Crystal & Space group & Theory & a-axis lattice constant [Å] & Unit-cell edge length b [Å] & Lattice constant c [Å] & Density [g/cm3] & ⟨d$_{NN}$⟩ [Å] & Minimum distance from C to its nearest neighbors [Å] & measured \\
\hline
C5H13N3O3 & P-1 & r2SCAN+D3(BJ) & 6.422 & 6.677 & 10.33 & 1.298 & 1.109 & 1.088 & a = 6.439, b = 6.765, c = 10.527 Å (single crystal, 120 K, single-crystal X-ray diffraction, on the paper's own axes) \\